Formula  Symmetry  System  lab value  Theory  Remark  Result
GaBCO  -  two-dimensional crystal  -  DFT-r2SCAN  doubtful  electron affinity 4.6 eV
NbWCN  Fdd2  -  -  r2SCAN+SOC  doubtful: it includes the strain energy of another functional's geometry  formation energy -0.7 eV per atom
CuAl  Pm-3m  -  -  RPBE  -  density of states within about 0.2 eV of the Fermi level 0.368 states/eV per atom; mean Fermi velocity 8.230 10⁵ m/s
ordered Nb$_{0.75}$Ta$_{0.25}$O$_{2}$  #21  under biaxial strain of +1% in the (100) plane  -  DFT-PBEsol  doubtful  density of states within about 0.4 eV of the Fermi level 0.217 states/eV per atom
LaCu$_{2}$  #191  under biaxial strain of -1.5% in the (11$\bar{2}$0) plane  -  DFT-PBEsol  -  strain normal to the (11-20) plane 1.560 %
MnTe  #36  +1.5% [010] uniaxial strain, lateral dimensions fixed  MnTe (hexagonal, P63/mmc): hole mass 0.47 m_e (5e+19 carriers per cm³, 77 to 240 K, p-type, from thermopower); unstrained MnTe (NiAs type, P63/mmc): ordered moment 5 μB (for Mn)  vdW-DF2  -  hole mass (harmonic mean over directions) 1.311 m_e; largest spin moment on one atom 4.231 μB
HfTi$_{2}$NiSi$_{4}$  #6  -  -  PET-OMat-S (machine-learned potential)  -  lowest optical phonon at the zone centre (negative if imaginary) 98.13 cm⁻¹
PdBr2  C2/c  +3.6% shear strain between [001] and [010]  -  PBE+D3(BJ)  -  calculated smallest direct gap 0.965 eV
ordered Mg$_{0.5}$Zn$_{0.5}$O  #26  -  -  WC  -  volume 12 Å³ per atom
TaRuIrCo  #47  -  -  DFT-PBEsol  -  volume 14 Å³ per atom
GePbCSn  #156  -  -  rev-vdW-DF2  -  lattice constant a 3.633 Å; lattice constant c 16.15 Å; density 7.387 g/cm³; mean distance to the nearest neighbour 2.458 Å; shortest distance from C to its first shell of neighbours 2.155 Å; longest distance from C to its first shell of neighbours 2.284 Å
Mo3P  I-42m  -3.6% biaxial strain in the (001) plane  unstrained Mo3P (I-42m): volume 14.46 Å³/atom (173 K, diffraction)  PET-OMat-S (machine-learned potential)  -  volume 14 Å³ per atom
PbGeSi$_{4}$N$_{8}$  #6  -  -  PET-OMat-S (machine-learned potential)  -  volume 12 Å³ per atom
ordered Ca$_{0.5}$Ba$_{0.5}$Hf$_{0.5}$Zr$_{0.5}$O$_{3}$  #6  uniaxially strained by +3% along [100]  -  HSE06@PBE  -  calculated smallest direct gap 5.630 eV
TaNbO5  P2/m  -2.4% biaxial strain in the (001) plane  -  DFT-PBEsol  -  electron effective mass 0.72 electron masses
BaSi2  P6/mmm  -  BaSi2 (orthorhombic, Pnma): highest zone-centre phonon 486 cm⁻¹ (film, Raman microscopy)  DFT-PBEsol  without LO-TO splitting  highest zone-center phonon 433 cm⁻¹
MnCoNiPb  #216  -  -  SevenNet-l3i5 (machine-learned potential)  without LO-TO splitting  highest zone-center phonon 201 cm⁻¹
ordered GeSe$_{0.75}$S$_{0.25}$  #7  -  -  rev-vdW-DF2  -  volume 23 Å³ per atom
Y3AlO6  Cm  -  -  DFT-PBEsol  -  volume 14 Å³ per atom
Cs$_{2}$PtC$_{2}$  #164  -  -  MS2  -  calculated smallest direct gap 1.306 eV
ordered Sn$_{0.5}$Ge$_{0.5}$O$_{2}$  #65  +1.5% shear deformation between [100] and [001]  -  GW (G0W0 from PBE)  -  calculated smallest direct gap 2.659 eV
ordered CdS$_{0.5}$Se$_{0.5}$  #156  uniaxially strained by +3% along [0001]  -  DFT-PBE  without LO-TO splitting  highest zone-center phonon 239 cm⁻¹
PtCu  P-6m2  -  -  SevenNet-0 (machine-learned potential)  -  volume 14 Å³ per atom
MoS2  -  sheet, +1% biaxial strain in its plane  -  DFT-PBE  -  electron affinity 4.4 eV
GdFe$_{4}$Al$_{8}$  #139  under biaxial strain of -2.4% in the (001) plane  -  DFT-PBEsol  -  calculated band gap 0.0 eV
SnZnS$_{2}$  #187  -  -  DFT (LDA)  without LO-TO splitting  highest zone-center phonon 402 cm⁻¹
In$_{2}$BP$_{2}$As  #164  -  -  DFT (LDA)  -  formation energy 0.3 eV per atom
ordered Ga$_{0.5}$Al$_{0.5}$As  #156  (0001)-plane biaxial strain: +1.5%, cell clamped out of plane  -  r2SCAN+rVV10  -  calculated band gap 1.1 eV
Bi2O2Se  I4/mmm  -  volume 18.49 Å³/atom (diffraction)  MACE-MPA-0 (machine-learned potential)  -  volume 19 Å³ per atom
TlBiCl$_{4}$  #65  -  -  DFT-PBEsol  -  formation energy -1.0 eV per atom
PbSiC$_{2}$  #156  under biaxial strain of -0.5% in the (10$\bar{1}$0) plane  -  DFT-PBE  doubtful  mean electronic relative permittivity 10.84
Co3NiSiSn  P3m1  -  -  DFT (LDA)  -  density of states within about 0.2 eV of the Fermi level 1.003 states/eV per atom; largest spin moment on one atom 0.000 μB